Simulation summary

| Crystal | Space group | System | expt. | Functional | Remark | Result |
|---|---|---|---|---|---|---|
| MgHg2Pb2Se5 | No. 119 | - | - | evGW0@r2SCAN | - | theoretical Eg 0.95 eV |
| In2Ga3N2Sb3 | No. 160 | - | - | PET-MAD-S 1.6 (machine-learned potential) | - | enthalpy of formation 0.14 eV per atom |
| C9F5N | No. 2 | - | - | rVV10 | - | K0 11 GPa |
| Nb3Si5C8 | P3m1 | at 3 GPa | - | DFT (PBEsol) | - | mean atomic volume 11.6 Å3/atom |
| CsMnBr3 | Pm-3m | - | - | hybrid DFT (HSE06) | doubtful | hole effective mass (harmonic mean over directions) 0.836 m_e |
| Co2RuSi2 | R3m | - | - | hybrid DFT (HSE06) | doubtful: it includes the strain energy of another functional's geometry | enthalpy of formation -0.31 eV per atom |
| NaClF | No. 139 | - | - | hybrid DFT (HSE06) | - | effective mass of electrons 1.04 m_e |
| Na2InBiI6 | No. 146 | biaxially strained by +0.5% in the (0001) plane | - | hybrid DFT (HSE06) | - | out-of-plane strain ε⊥ for the (0001) orientation -0.583 % |
| FeCo | No. 62 | - | Fe0.5Co0.5 (B2, Pm-3m): ordered moment = 3 μB (for Fe, ordered alloy, approximate value, polarised neutron diffraction) | DFT (r2SCAN) | - | average DOS within approximately ±0.2 eV of the Fermi level 0.617 states/eV per atom; spin polarization ratio near the Fermi energy -61.25 %; maximum atom-resolved spin moment 2.962 μB |
| Hf2NbGa | No. 63 | fixed Hf2NbAl cell | - | DFT (r2SCAN) | - | average DOS within approximately ±0.2 eV of the Fermi level 0.805 states/eV per atom; shear modulus (VRH average) 49.36 GPa; VRH-averaged elastic modulus E 130.3 GPa; Poisson's ratio (Voigt–Reuss–Hill average) 0.319; vL (polycrystal) 4.079 km s⁻¹; polycrystalline transverse sound velocity 2.101 km s⁻¹ |
| C4H3Cl2NS | No. 14 | - | - | r2SCAN+D3(BJ) | - | theoretical Eg 3.40 eV |
| BaSrMgGa2Sb4 | No. 8 | - | - | DFT (r2SCAN) | - | mean atomic volume 29.3 Å3/atom |
| Ru4NiCu3Al8 | No. 38 | - | - | PET-OMat-S (machine-learned potential) | - | wavenumber of the lowest-lying optical phonon at the Brillouin zone centre (negative if imaginary) 92.99 cm^-1 |
| BaSr3O8 | Fmmm | -1% uniaxial strain along [001] | - | RS-DDH | - | theoretical min. direct gap 5.348 eV |
| ZrAl5C4 | No. 156 | - | - | DFT (r2SCAN) | - | theoretical Eg 0.00 eV |
| AuPO2 | Pm | - | - | rev-vdW-DF2 | without LO-TO splitting | ω_max(Γ) 1037 cm^-1 |
| MgCd6ZnS8 | No. 111 | P = 2 GPa | - | LC-ωPBE | - | theoretical min. direct gap 7.586 eV |
| Ta2Ir5RuAl4 | No. 139 | - | - | MACE-MPA-0 (machine-learned potential) | without LO-TO splitting | ω_max(Γ) 349 cm^-1 |
| C15 Au2Pb | - | biaxially strained by -1% in the (001) plane | unstrained Au2Pb (Fd-3m): volume = 20.75 Å³/atom (diffraction) | DFT (r2SCAN) | - | mean atomic volume 21.5 Å3/atom |
| Cd2SSe | P3m1 | - | - | DFT (PBEsol) | - | effective mass of electrons 0.08 m_e |
| D019 WCo3 | No. 194 | biaxially strained by +1.2% in the (0001) plane | - | HSEsol | - | magnetic moment 0.62 μB/atom |
| TiPt8 | No. 139 | uniaxial strain ∥ [001]: -0.5% | - | DFT (PBEsol) | - | theoretical Eg 0.00 eV |
| TaZn2 | No. 227 | - | - | PBEsol+SOC | - | average DOS within approximately ±0.2 eV of the Fermi level 0.424 states/eV per atom |
| Mo3W3Si2 | No. 155 | - | - | vdW-DF3-opt2 | - | average DOS within approximately ±0.2 eV of the Fermi level 0.461 states/eV per atom |
| Ni5SnP | No. 123 | - | - | DFT (PBEsol) | - | K0 199 GPa |
| double perovskite LiLa2NbO6 | - | - | - | vdW-DF-C09 | - | theoretical min. direct gap 3.581 eV |
| RuCuAl | No. 74 | uniaxial strain ∥ [001]: +0.5% | - | PET-OMat-S (machine-learned potential) | - | strain energy 0.205 meV/atom; uniaxial stress σ (positive in tension) 0.981 GPa |
| Mg2HfO4 | No. 12 | - | - | DFT (LDA) | - | hole effective mass (harmonic mean over directions) 0.833 m_e |
| Sn4SbAs2 | No. 42 | - | - | DFT (PBEsol) | - | lattice parameter along the a axis 8.207 Å; unit cell dimension b 8.242 Å; cell length c 12.22 Å; density ρ 5.999 g/cc; ⟨dNN⟩ 2.736 Å |
| RbTaP2O8 | No. 12 | uniaxial strain ∥ [001]: +0.5% | - | DFT (PBEsol) | - | mean atomic volume 16.1 Å3/atom |
| Ba2Sr4N3H3 | No. 12 | - | - | HSE03 | doubtful | hole effective mass (harmonic mean over directions) 1.691 m_e |
| CO2 (carbon dioxide) | No. 136 | - | CO2 (solid, Pa-3): Young's modulus = 13.12 GPa (80 K) | PET-MAD-S 1.6+D3(BJ) (machine-learned potential) | - | shear modulus (VRH average) 4.73 GPa; VRH-averaged elastic modulus E 12.22 GPa; C11 11.69 GPa; C12 8.67 GPa; C13 8.34 GPa; C33 14.18 GPa |